Simulation summary

Crystal & Symmetry & Functional & Average volume per atom [Å3/atom] & observed \\
\hline
Cs2Sb3 & Fmmm & HSEsol & 47.4 & - \\
Ru$_{2}$SiB$_{2}$ & I4/mmm, no. 139 & r2SCAN & 10.3 & - \\
Ba5GeO3 & Cmcm & r2SCAN & 26.6 & - \\
Ba$_{2}$CrO$_{4}$ & Pnma, no. 62 & r2SCAN & 16.9 & Ba2CrO4 (Pna21): volume 16.76 Å³/atom (diffraction) \\
GdRhC$_{6}$ & P6/mmm, no. 191 & r2SCAN & 11.7 & - \\
NiCuBeSi & P4/nmm & r2SCAN & 10.3 & - \\
SrO & P6$_{3}$/mmc, no. 194 & r2SCAN & 17.1 & SrO (Fm-3m): volume 14.99 Å³/atom (diffraction) \\
TiIr$_{7}$B & P4/nmm, no. 129 & PBE & 13.9 & - \\